{"formula": "CaCuScTeS2", "sg": "Cmcm", "xc": "r2SCAN", "principal EFG component V_zz at the Te site [×10²¹ V/m²]": 10.9, "η of the EFG at Te": 0.14, "principal EFG component V_zz at the S site [×10²¹ V/m²]": 2.85, "η of the EFG at S": 0.76, "S quadrupolar coupling constant C_Q (absolute value) [MHz]": 4.79, "highest S NQR frequency [MHz]": 2.62}
{"formula": "Na4GeO3", "sg": "Cc", "xc": "r²SCAN shifted to the HSE06 gap", "threshold energy for direct absorption of 1 per micrometer [eV]": 3.31, "calculated absorption onset energy minus bandgap [eV]": 0.55, "threshold energy for direct absorption of 10 per micrometer [eV]": 3.38, "direct absorption coefficient at 589 nm [per μm]": 0.00, "ideal solar cell efficiency for a 0.5 μm thick absorber with direct absorption only [%]": 2.8}
{"formula": "ω-Al7Cu2Rh", "xc": "r2SCAN", "per-atom electron population of the occupied Rh(4d) states": 8.5, "Rh 4d-band center vs. E_F (occupied states) [eV]": -3.92, "per-atom electron population of the occupied Cu(3d) states": 9.7, "Cu 3d-band center vs. E_F (occupied states) [eV]": -4.31, "per-atom electron population of the occupied Al(3p) states": 2.2, "Al 3p-band center vs. E_F (occupied states) [eV]": -4.21}
{"formula": "2H-niobium(IV) selenide", "measured": "density = 6.28 g/cm³, bulk modulus = 41 GPa", "xc": "r²SCAN+rVV10", "shear modulus [GPa]": 27.1, "Young's modulus E [GPa]": 67.7, "lateral contraction ratio ν": 0.25, "theoretical density [g/cm³]": 6.22, "B [GPa]": 34.4, "universal anisotropy index A^U": 3.5}
{"formula": "CaHf2Pt2", "sg": "I4/mmm", "xc": "r2SCAN", "per-atom electron population of the occupied Hf(5d) states": 3.1, "Hf 5d-band center vs. E_F (occupied states) [eV]": -2.71, "per-atom electron population of the occupied Pt(5d) states": 8.8, "Pt 5d-band center vs. E_F (occupied states) [eV]": -4.43}
{"formula": "ZnAu3La2Si4", "sg": "No. 115", "xc": "r2SCAN", "absorptive part of the interband relative permittivity at 3 eV": 16, "absorptive part of the interband relative permittivity at 5 eV": 6.9}
{"formula": "C14H10ClP", "sg": "No. 4", "xc": "r²SCAN+rVV10", "E above hull [meV/atom]": 185, "cohesion energy [eV per atom]": 5.24, "theoretical density [g/cm³]": 1.50}
{"formula": "C10H10O6", "sg": "No. 15", "xc": "r²SCAN+rVV10", "m_e* along c [m_e]": 2.5}
{"formula": "silver(I) selenate (Ag2SeO4)", "sg": "No. 70", "xc": "r2SCAN", "E above hull [meV/atom]": 0.0, "cohesion energy [eV per atom]": 3.34, "theoretical density [g/cm³]": 5.77}
{"formula": "Ru3NiSb8", "sg": "No. 10", "xc": "r2SCAN", "formation energy from the elements [eV per atom]": -0.24}
{"formula": "In2Ti3Mg3", "sg": "No. 6", "xc": "r2SCAN", "Fermi-level density of states [per eV per atom]": 0.46}
{"formula": "high-temperature monoclinic chromic iodide", "measured": "CrI3 (hexagonal): formation enthalpy = -205 kJ/mol (298 K); CrI3 (phase not stated): density = 5.32 g/cm³ (298 K)", "xc": "r²SCAN+U+rVV10", "E above hull [meV/atom]": 0.0, "theoretical density [g/cm³]": 5.20, "formation energy per atom including spin-orbit coupling [eV per atom]": -0.553}
{"formula": "HfAgNaTe3", "sg": "No. 11", "xc": "r²SCAN+rVV10", "principal EFG component V_zz at the Na site [×10²¹ V/m²]": 0.34, "η of the EFG at Na": 0.27, "Na quadrupolar coupling constant C_Q (absolute value) [MHz]": 0.866, "highest Na NQR frequency [MHz]": 0.438, "principal EFG component V_zz at the Ag site [×10²¹ V/m²]": 1.54, "η of the EFG at Ag": 0.48}
{"formula": "PdSc3Si2", "sg": "No. 62", "xc": "r2SCAN", "Sc 3d PDOS at E_F (states/eV/Sc atom)": 0.67, "Pd 4d PDOS at E_F (states/eV/Pd atom)": 0.12, "Si 3p PDOS at E_F (states/eV/Si atom)": 0.15}
{"formula": "C5H5AgO4", "sg": "No. 15", "xc": "r²SCAN+rVV10", "conduction-band effective mass along b [m_e]": 1.3, "electron effective mass along a direction 2° from [001] [m_e]": 3.4, "m_n* at 2° to the bc-plane normal [m_e]": 23}
{"formula": "NdCr2Si2", "sg": "I4/mmm", "xc": "r2SCAN", "shear modulus [GPa]": 70.9, "Young's modulus E [GPa]": 171, "lateral contraction ratio ν": 0.21, "theoretical density [g/cm³]": 5.63, "B [GPa]": 96.6, "universal anisotropy index A^U": 0.34}
{"formula": "PtLa4S7", "sg": "No. 12", "xc": "HSE06", "calculated electronic band gap [eV]": 0.30}
{"formula": "ZrK2CsCl8", "sg": "No. 10", "xc": "r²SCAN+rVV10", "E above hull [meV/atom]": 38, "cohesion energy [eV per atom]": 3.73, "theoretical density [g/cm³]": 2.89}
{"formula": "In13Mg3", "sg": "No. 123", "xc": "r2SCAN", "plasma frequency [eV]": 7.37, "rms band velocity at the Fermi level [×10⁵ m/s]": 11.6, "λ × ρ_0 [×10⁻¹⁶ Ω m²]": 11.1, "min. plasma freq. [eV]": 6.65, "max. plasma freq. [eV]": 7.70, "resistivity scaling figure of merit ρλ for the best axis [×10⁻¹⁶ Ω m²]": 10.3}
{"formula": "C12H14Cl6N2Pu", "sg": "No. 2", "xc": "r²SCAN+rVV10", "absolute difference between majority- and minority-spin VBM energies [eV]": 0.66, "CBM offset between the two spin channels [eV]": 1.02}
{"formula": "Ru4CoHf5", "sg": "No. 123", "xc": "r2SCAN", "shear modulus [GPa]": 99.4, "Young's modulus E [GPa]": 255, "lateral contraction ratio ν": 0.28, "theoretical density [g/cm³]": 13.5, "B [GPa]": 194, "universal anisotropy index A^U": 0.19}
{"formula": "Cu4BaS4", "sg": "No. 87", "xc": "r2SCAN", "absorption cross section per particle volume (C_abs/V) for a small sphere immersed in water, 400 to 700 nm [μm²/μm³]": 8.6, "absorption cross section per particle volume (C_abs/V) for a small sphere immersed in water, 700 to 1350 nm [μm²/μm³]": 23}
{"formula": "barium bromate (Ba(BrO3)2)", "sg": "No. 43", "measured": "Ba(BrO3)2 (C2/c): volume = 17.99 Å³/atom (diffraction)", "xc": "r2SCAN", "mean atomic volume [A^3/atom]": 18.1}
{"formula": "Cs2CaMnF6", "sg": "Fm-3m", "xc": "r²SCAN+U", "local magnetic moment on Mn [μB]": 4.30}
{"formula": "LaPtO3", "sg": "C2/m", "xc": "r2SCAN", "per-atom electron population of the occupied La(5d) states": 1.1, "centre of gravity of the occupied La 5d states with respect to the top of the valence band [eV]": -3.95, "per-atom electron population of the occupied La(4f) states": 0.2, "centre of gravity of the occupied La 4f states with respect to the top of the valence band [eV]": -3.05, "per-atom electron population of the occupied Pt(5d) states": 7.9, "centre of gravity of the occupied Pt 5d states with respect to the top of the valence band [eV]": -3.47}
{"formula": "AgCuF3", "sg": "P63/mmc", "xc": "r²SCAN+U", "E above hull [meV/atom]": 53, "theoretical density [g/cm³]": 5.43}
{"formula": "Rb2GeTe3O12", "sg": "No. 166", "xc": "r2SCAN", "effective mass of conduction electrons within the a–b plane [m_e]": 0.31, "m_e* along c [m_e]": 0.28}
{"formula": "Pt4RhTa5", "sg": "No. 123", "xc": "r2SCAN", "bulk modulus K [GPa]": 265}
{"formula": "SrMgSi2O6", "sg": "C2/c", "xc": "r2SCAN", "electron effective mass along a direction 4° from [001] [m_e]": 0.47, "conduction-band effective mass along b [m_e]": 0.49, "m_n* at 4° to the bc-plane normal [m_e]": 0.51}
{"formula": "phosphorus dioxide fluoride (PO2F)", "sg": "No. 19", "xc": "r²SCAN+rVV10", "electron DOS effective mass [m_e]": 0.58, "conduction-band effective DOS at room temperature [cm^-3]": 1.1e+19, "ΔE to next CB [eV]": 1.27, "effective mass of holes [m_e]": 5.2, "hole density-of-states effective mass [m_e]": 9.7, "valence-band effective DOS at room temperature [cm^-3]": 7.6e+20}
{"formula": "NaTiF4", "sg": "Pbcn", "xc": "r²SCAN+U", "valence-band separation E_v1 − E_v2 within the VBM spin channel [eV]": 0.00}
{"formula": "YZnInTe3", "sg": "Cmcm", "xc": "r²SCAN+rVV10", "elastic stiffness constant C44 [GPa]": 0.0, "elastic stiffness constant C55 [GPa]": 21.5, "elastic stiffness constant C66 [GPa]": 23.9}